{"formula": "Hf₂O₆PbSr", "sg": "No. 25", "xc": "PBEsol", "remark": "doubtful", "hole effective mass (harmonic mean over directions) [m0]": 1.690}
{"formula": "CeMg", "sg": "Pm-3m", "case": "+2.4% uniaxial strain along [001]", "xc": "PBE", "average band velocity magnitude at E_F [10⁵ m/s]": 0.957, "E_strain [meV per atom]": 0.818, "longitudinal stress in uniaxial tension (+) or compression (−) [GPa]": 0.543}
{"formula": "HfSe₄Sn", "case": "nanosheet, +2% uniaxial strain along the shortest lattice vector", "xc": "PBE", "transverse in-plane strain ε_trans [%]": -0.811}
{"formula": "B₂Cr₇Y₃", "sg": "No. 194", "xc": "PBE", "enthalpy of formation [eV per atom]": 0.14}
{"formula": "ordered AlP₀.₈₇₅Sb₀.₁₂₅", "sg": "No. 8", "xc": "PBE", "hole effective mass (harmonic mean over directions) [m0]": 0.329}
{"formula": "Ba₂O₆ScTa", "sg": "No. 25", "xc": "RPBE", "CBM effective mass [m0]": 0.49}
{"formula": "ordered MoS₀.₅Se₁.₅", "case": "nanosheet, +2.25% in-plane biaxial strain", "xc": "PBEsol", "remark": "doubtful", "conduction band minimum below the vacuum level [eV]": 4.04}
{"formula": "ordered Hf₀.₅Ti₂.₅CN", "sg": "No. 5", "xc": "GFN1-xTB (tight binding)", "B_0 [GPa]": 193}
{"formula": "TiF₃ (titanium trifluoride)", "sg": "No. 221", "xc": "PBEsol", "mean atomic volume [A^3/atom]": 14.9, "experiment": "TiF3 (R-3c): volume = 14.53 Å³/atom (diffraction)"}
{"formula": "Cd₂HgTe₃", "sg": "No. 44", "xc": "PBEsol+D3(BJ)", "mean atomic volume [A^3/atom]": 33.1}
{"formula": "ordered MgS₀.₅Se₀.₅", "sg": "No. 115", "xc": "PBE", "enthalpy of formation [eV per atom]": -1.34}
{"formula": "wurtzite CdTe", "sg": "P63mc", "case": "+1.6% biaxial strain in the (0001) plane, other dimensions held", "xc": "Stillinger-Weber (force field)", "remark": "without LO-TO splitting", "highest-frequency Γ mode without LO–TO splitting [1/cm]": 165, "experiment": "unstrained CdTe (F-43m): highest zone-centre phonon = 141 cm⁻¹ (Raman scattering)"}
{"formula": "NbO₄Ru", "sg": "No. 65", "xc": "PW91", "density of electronic states g(E) within roughly 0.2 eV on either side of the Fermi level [states/eV per atom]": 0.606, "spin polarisation near the Fermi level [%]": -45.77, "largest on-site spin moment [μB]": 0.770}
{"formula": "Ba₂ClCuO₂", "sg": "No. 166", "case": "(0001) biaxial strain, ε_∥ = +2%, ε_⊥ = 0", "xc": "PBEsol", "lowest zone-center optical phonon frequency (negative if imaginary) [1/cm]": 42.90, "relative permittivity ε_r (electronic contribution, averaged over directions)": 3.702, "n_∞ (orientational average)": 1.924, "birefringence Δn (n_e − n_o)": -0.090}
{"formula": "Y3AlO6", "sg": "R3", "xc": "r2SCAN", "remark": "doubtful", "hole effective mass (harmonic mean over directions) [m0]": 2.242}
{"formula": "Ga₂HfMo₂Sc", "sg": "No. 38", "case": "+3% strain along [010], no Poisson relaxation", "xc": "PET-OMAD-S (machine-learned potential)", "E_strain [meV per atom]": 9.646, "longitudinal stress in uniaxial tension (+) or compression (−) [GPa]": 5.849}
{"formula": "ordered Sn₀.₅Si₀.₅O₂", "sg": "No. 4", "xc": "HSE06@PBE", "calculated E_gap [eV]": 4.20}
{"formula": "BH₈NaO₇", "sg": "No. 2", "xc": "HSE06@PBE", "calculated minimum direct band gap [eV]": 6.321}
{"formula": "HfS₂Se₂Sn", "case": "nanosheet, constrained to the TiSnS₂Se₂ lattice", "xc": "LDA", "density of electronic states g(E) within roughly 0.2 eV on either side of the Fermi level [states/eV per atom]": 0.177}
{"formula": "CaCd2As2", "sg": "P-3m1", "xc": "r2SCAN", "lowest zone-center optical phonon frequency (negative if imaginary) [1/cm]": 65.29}
{"formula": "dolomite-type B₂CaO₆Sn", "xc": "HSE06@PBE", "calculated minimum direct band gap [eV]": 5.892}
{"formula": "Ga4S3Te3", "sg": "C2/m", "xc": "r²SCAN+rVV10", "mean atomic volume [A^3/atom]": 24.0}
{"formula": "MgCr2O4", "sg": "I41/amd", "case": "+1% biaxial strain in the (001) plane", "xc": "PET-OMat-S (machine-learned potential)", "remark": "doubtful", "E_strain [meV per atom]": 1.674, "average of the two in-plane principal stresses (tension taken as positive) [GPa]": 2.379}
{"formula": "NbW₇", "sg": "No. 115", "case": "uniaxial [100] strain of -0.8%", "xc": "PBE", "remark": "doubtful", "density of electronic states g(E) within roughly 0.2 eV on either side of the Fermi level [states/eV per atom]": 0.444}
{"formula": "tetragonal calcium titanate", "case": "uniaxial [100] strain of +1.5%", "xc": "rigid-ion Morse (force field)", "E_strain [meV per atom]": 1.871, "longitudinal stress in uniaxial tension (+) or compression (−) [GPa]": 3.534}
{"formula": "GeSi₁₁", "sg": "No. 25", "case": "+3% strain along [010], no Poisson relaxation", "xc": "PBEsol", "E_strain [meV per atom]": 9.863, "longitudinal stress in uniaxial tension (+) or compression (−) [GPa]": 5.057}
{"formula": "ordered Ga₀.₅Al₁.₅O₃", "sg": "No. 155", "xc": "PBEsol", "enthalpy of formation [eV per atom]": -2.84}
{"formula": "alpha-Si3N4", "sg": "P31c", "case": "-0.5% biaxial strain in the (0001) plane", "xc": "PET-MAD-S 1.6 (machine-learned potential)", "E_strain [meV per atom]": 0.777, "average of the two in-plane principal stresses (tension taken as positive) [GPa]": -2.408}
{"formula": "As₃In₆PSb₂", "sg": "No. 156", "case": "+1.2% (0001) biaxial strain", "xc": "r2SCAN", "mean atomic volume [A^3/atom]": 24.6}
{"formula": "LaNaO₆Zr₂", "sg": "No. 121", "case": "-3% (001) biaxial strain", "xc": "SevenNet-0 (machine-learned potential)", "mean atomic volume [A^3/atom]": 13.4}
{"formula": "ZnWO₄ (zinc tungstate)", "sg": "No. 13", "xc": "r2SCAN", "calculated minimum direct band gap [eV]": 3.180}
{"formula": "spinel Y2CdS4", "sg": "Fd-3m", "case": "-0.5% biaxial strain in the (001) plane", "xc": "PBEsol", "hole effective mass (harmonic mean over directions) [m0]": 0.485, "E_strain [meV per atom]": 0.281, "average of the two in-plane principal stresses (tension taken as positive) [GPa]": -0.367}